Computed values

MACE-MPA-0 (machine-learned potential) run on Zr3ScAg4 (I4mm) finished: volume = 20.1 Å³ per atom
GGA-PBEsol run on K2NbRuO6 (Fm-3m) finished: bulk modulus B = 192 GPa
PBEsol+DMFT run on L12 titanium trialuminide finished: largest local d moment surviving at long times in the paramagnet = 0.181 Bohr magnetons, largest instantaneous d-electron local moment = 1.655 Bohr magnetons, quasiparticle mass renormalisation = 1.126
vdW-DF2 run on Mg3SnO (Pm-3m), at the lattice parameters of Mg3GeO (remark: without LO-TO splitting) finished: highest phonon wavenumber at q = 0 (without LO–TO splitting) = 382 cm-1
CHGNet 0.3.0 (machine-learned potential) run on NaLiCuPS4 (I-4), +1.6% isotropic strain within the (001) plane finished: volume = 20.1 Å³ per atom
r²SCAN run on Ca3Cu2Zn2P4 (P-3m1), uniaxially strained by -3% along [0001] finished: volume = 18.2 Å³ per atom; vs measured: unstrained Ca3Cu2Zn2P4 (P-3m1): volume = 18.71 Å³/atom (diffraction)
AM05 run on Ga4AlBN6 (R3) finished: volume = 10.1 Å³ per atom
WC run on CaCu2Al (R-3m) finished: enthalpy of formation = -0.23 eV per atom
r²SCAN run on SrGaB2O6 (R-3), +0.5% biaxial strain in the (0001) plane finished: electronic density of states near the Fermi level (within about 0.2 eV) = 0.736 states/eV per atom, elastic strain energy = 0.442 meV atom⁻¹, mean in-plane normal stress in the tension-positive convention = 1.038 GPa
HSE06 run on HgCdC4N4S4 (I-4) finished: calculated lowest direct bandgap = 3.728 eV; vs measured: band gap = 3.27 eV
r²SCAN run on MoTeS4 (P2/m) finished: net spin moment = 0.33 μ_B/atom
r2SCAN+SOC run on Ta3P5 (Cmcm), +3% isotropic strain within the (010) plane finished: calculated E_gap = 0.00 eV
GGA-PBEsol run on platinum (R-3m) finished: basal-plane ρλ = 3.760 10⁻¹⁶ Ω m², ρλ along the c-axis = 5.869 10⁻¹⁶ Ω m², E − E_fcc = 41.61 meV atom⁻¹
r²SCAN run on Y6Ge3SeS2 (C2/m) finished: electronic density of states near the Fermi level (within about 0.4 eV) = 0.228 states/eV per atom, highest Γ-point phonon frequency of the simulation cell = 232.3 cm-1, energy of mixing ΔE_mix (reference states: Y2GeSe and Y2GeS, both in space group R-3m) = 3.753 meV atom⁻¹
vdW-DF-cx run on LaFeGa5 (P4/mmm) (remark: not the ground state; doubtful) finished: volume = 18.3 Å³ per atom
HSE06+D3(BJ) run on 2H-niobium diselenide, [1-100], [0001] shear strain component = +4.5% finished: lowest zone-centre optic mode frequency (negative when imaginary) = 17.48 cm-1
HSE06 run on ordered Hf0.5Ti1.5Zn (P-3m1) finished: electronic density of states near the Fermi level (within about 0.2 eV) = 0.311 states/eV per atom, spin polarization near the Fermi level = -22.54 %, highest spin moment of any atom = 1.265 Bohr magnetons
r2SCAN+SOC run on Ag2Au3Sn (P1) finished: calculated E_gap = 0.00 eV
GGA-PBEsol run on Li2HgSnSSe3 (Cm) finished: volume = 24.7 Å³ per atom
MACE-MPA-0 (machine-learned potential) run on CsAu3Te2 (P-3m1) (remark: doubtful: it relaxed to a cell whose proportions differ from the given one's by over 8%) finished: volume = 39.2 Å³ per atom
GGA-PBEsol run on Li2TlGaSe4 (I-4) finished: calculated E_gap = 1.30 eV
GGA-PBEsol run on cristobalite-type PNO (I2_12_12_1) finished: static dielectric constant κ = 6.3
r²SCAN run on VZn5 (Cmmm) finished: ρ = 7.596 g/cm3, average nearest-neighbour interatomic distance = 2.598 Å, cell parameter a = 3.824 Å, lattice constant b = 11.08 Å, lattice constant c = 3.898 Å, average distance from the V site to its 12 nearest neighbors = 2.687 Å
r²SCAN run on Fe5Ir (C2/m) finished: net spin moment = 2.43 μ_B/atom